First-principles data

With SevenNet-l3i5 (machine-learned potential), we obtain for Ir3Se2Te4 (C2/m) a shear modulus (Hill average) of 24.27 GPa, a Young's modulus (Hill average) of 66.22 GPa, a Poisson's ratio (Hill average) of 0.364, a longitudinal speed of sound in a polycrystal of 3.374 km/s, a transverse speed of sound in a polycrystal of 1.559 km/s and an elastic Debye temperature of 183.8 K. With DFT (PBEsol), we obtain for Pb on the In site (PbIn) (site 2 of 4) in In4Ga2AsSb5 (P3m1) (1 in 12) (remark: doubtful) a substitution energy of 0.82 eV. Experiment gives bulk CuSe2Cl (P21/c) a band gap of 1.45 eV. Calculations on a nanosheet of CuSe2Cl (P2_1/c) (5 layers) with HSE06+D3(BJ) yield a calculated smallest direct gap of 1.678 eV. With r2SCAN+D3(BJ)-ATM, we obtain for the (11-20) surface of ScZrSnC (P-6m2) (5.0 Å film) a calculated band gap of 0.00 eV.